Simulation summary

Si₂CGe (P3m1); GFN1-xTB (tight binding); average volume per atom: 16.5 Å³/atom
Ge₁₅Si (P3m1), +1.2% isotropic strain within the (0001) plane; GFN1-xTB (tight binding); E(ε) − E(0): 3.004 meV atom⁻¹; average in-plane stress (tensile positive): 1.612 GPa
β-Ge₃N₄ (P6₃/m), +3% isotropic strain within the (0001) plane; r2SCAN; theoretical energy band gap: 1.88 eV
PdNiAg₂ (Pmmm), -0.8% isotropic strain within the (010) plane; PBE; average volume per atom: 15.3 Å³/atom
Ta₂Nb₄AsP₅ (Imm2), under uniaxial strain of +3% in the [001] direction; r2SCAN; a: 3.323 angstrom; b-axis length: 3.326 angstrom; unit cell dimension c: 35.59 angstrom; mass density: 8.133 g/cm³; mean distance to the closest neighbouring atom: 2.552 angstrom; distance from tantalum to the closest atom in its first coordination shell: 2.538 angstrom
CuO₂ (Fd-3m); WC (remark: doubtful: the run may have ended in a false, metastable or unconverged electronic or spin state); average volume per atom: 11.0 Å³/atom [measured: CuO2 (Fmmm): volume = 18.93 Å³/atom (diffraction)]
BeGa (P-6m2), under 8 GPa; CHGNet 0.3.0 (machine-learned potential); average volume per atom: 12.1 Å³/atom
CuMnZr₂F₁₁ (C2/m); PBE+U; highest spin magnetic moment among all atomic sites: 4.690 μB